Calculated properties

crystal & measured & functional & volume [Å³ per atom] \\
\hline
stannite-type copper zinc germanium selenide & volume 21.73 Å³/atom (diffraction) & PET-OMat-S (machine-learned potential) & 22.5 \\